Net moment: calculated and measured

### spinel CoFe2O4
| source | value | notes |
|---|---|---|
| r²SCAN+rVV10 | 0.97 μB/atom | calculated |
| DFT (PBEsol) | 0.534 μB/atom | calculated |
| r2SCAN meta-GGA | 0.973 μB/atom | calculated |
| HSE06 hybrid DFT | 1 μB/atom | calculated |
| r²SCAN+U | 1 μB/atom | calculated |
| optB88-vdW | 0.681 μB/atom | calculated |
| PBE+U | 1 μB/atom | calculated |
| DFT (PBE) | 0.698 μB/atom | calculated |
| lab | 0.529 μB | saturation moment per atom, spinel, 0 K |
| lab | 0.5635 μB | saturation moment per atom, cubic spinel, 5 K, magnetometry |

### GdNi (Cmcm)
| source | value | notes |
|---|---|---|
| r2SCAN meta-GGA | 3.72 μB/atom | calculated |
| r²SCANh | 3.75 μB/atom | calculated |
| DFT (PBE) | 0 μB/atom | calculated |
| PBE0 | 3.71 μB/atom | calculated |
| r²SCAN+D4 | 3.72 μB/atom | calculated |
| B3LYP | 3.645 μB/atom | calculated |
| HSE06 hybrid DFT | 3.71 μB/atom | calculated |
| LAK | 3.765 μB/atom | calculated |
| lab | 3.7 μB | saturation moment per atom, bulk magnetization |
| lab | 3.6 μB | saturation moment per atom, orthorhombic CrB type, earlier magnetization measurement |

### MnFe2O4 (Fd-3m)
| source | value | notes |
|---|---|---|
| WC | 1 μB/atom | calculated |
| DFT (PBE) | 0.999 μB/atom | calculated |
| DFT (PBEsol) | 1 μB/atom | calculated |
| PW91 | 1 μB/atom | calculated |
| RPBE | 1 μB/atom | calculated |
| r2SCAN meta-GGA | 1.588 μB/atom | calculated |
| lab | 0.657 μB | saturation moment per atom, spinel |

### EuCd2Sb2 (P-3m1)
| source | value | notes |
|---|---|---|
| PBEsol+SOC | 1.384 μB/atom | calculated |
| HSE06 hybrid DFT | 1.4 μB/atom | calculated |
| DFT (PBE) | 1.394 μB/atom | calculated |
| MS-B86bl | 1.396 μB/atom | calculated |
| DFT (PBEsol) | 1.393 μB/atom | calculated |
| RPBE | 1.398 μB/atom | calculated |
| DFT-LDA | 1.388 μB/atom | calculated |
| r2SCAN meta-GGA | 1.395 μB/atom | calculated |
| lab | 1.4 μB | saturation moment per atom, trigonal, single crystal, in a saturating field, 2 K, isothermal magnetisation |
| lab | 1.39 μB | saturation moment per atom, trigonal layered, CaAl2Si2 type, single crystal, 1.8 K, SQUID magnetization |

### CeRuSi2 (P21/m)
| source | value | notes |
|---|---|---|
| r2SCAN meta-GGA | 0 μB/atom | calculated |
| lab | 0.0525 μB | saturation moment per atom, monoclinic NdRuSi2-type, SQUID magnetometry |

### UAuBi2 (P4/nmm)
| source | value | notes |
|---|---|---|
| r2SCAN meta-GGA | 0 μB/atom | calculated |
| lab | 0.3125 μB | saturation moment per atom, 1.8 K, spontaneous magnetization along the easy axis |

### Ba2La2CoTe2O12 (R-3)
| source | value | notes |
|---|---|---|
| OFR2 | 0.158 μB/atom | calculated |
| B3PW91 | 0.158 μB/atom | calculated |
| r2SCAN meta-GGA | 0 μB/atom | calculated |
| DFT (PBEsol) | 0.158 μB/atom | calculated |
| r²SCAN+U | 0 μB/atom | calculated |
| r²SCAN+rVV10 | 0.158 μB/atom | calculated |
| HSE06 hybrid DFT | 0.158 μB/atom | calculated |
| PBEsol+SOC | 0.158 μB/atom | calculated |
| lab | 0.1105 μB | saturation moment per atom, powder, in a saturating field, 1.3 K, pulsed-field magnetisation |

### La5CoRe3O16 (P-1)
| source | value | notes |
|---|---|---|
| PBE+U | 0.04 μB/atom | calculated |
| r2SCAN meta-GGA | 0.2 μB/atom | calculated |
| r²SCAN+U | 0.04 μB/atom | calculated |
| lab | 0.052 μB | saturation moment per atom, powder, in a saturating field, 2 K, SQUID magnetization at 5 T |

### UPdIn (P-62m)
| source | value | notes |
|---|---|---|
| DFT-LDA | 0.735 μB/atom | calculated |
| optB88-vdW+SOC | 0.655 μB/atom | calculated |
| HSE06 hybrid DFT | 0.776 μB/atom | calculated |
| HSE12 | 0.764 μB/atom | calculated |
| r2SCAN meta-GGA | 0.869 μB/atom | calculated |
| r²SCAN+SOC | 0.832 μB/atom | calculated |
| DFT (PBEsol) | 0.767 μB/atom | calculated |
| OFR2 | 0.803 μB/atom | calculated |
| lab | 0.05 μB | saturation moment per atom, Fe2P type, polycrystal, 4.2 K, spontaneous moment |
| lab | 0.1 μB | saturation moment per atom, ZrNiAl type, single crystal, square-up +-++- structure below 8.5 K, neutron diffraction |

### YMn4Cu3O12 (Im-3)
| source | value | notes |
|---|---|---|
| PBE+U | 0.797 μB/atom | calculated |
| r2SCAN meta-GGA | 0.8 μB/atom | calculated |
| lab | 0.47 μB | saturation moment per atom |

### cattierite (CoS2)
| source | value | notes |
|---|---|---|
| optB88-vdW | 0.333 μB/atom | calculated |
| r²SCANh | 0.333 μB/atom | calculated |
| revPBE | 0.333 μB/atom | calculated |
| r²SCAN-L | 0.333 μB/atom | calculated |
| OFR2 | 0.333 μB/atom | calculated |
| r2SCAN meta-GGA | 0.333 μB/atom | calculated |
| HSE06 hybrid DFT | 0.333 μB/atom | calculated |
| PBE0 | 0.333 μB/atom | calculated |
| lab | 0.28 μB | saturation moment per atom, bulk, printed per Co atom |

### BiCrO3 (C2/c)
| source | value | notes |
|---|---|---|
| r²SCAN+U | 0 μB/atom | calculated |
| r²SCAN+rVV10 | 0 μB/atom | calculated |
| DFT (PBE) | 0 μB/atom | calculated |
| r2SCAN meta-GGA | 0 μB/atom | calculated |
| lab | 0.01 μB | saturation moment per atom, in a saturating field, approximate weak net moment of antiferromagnet, below 120 K |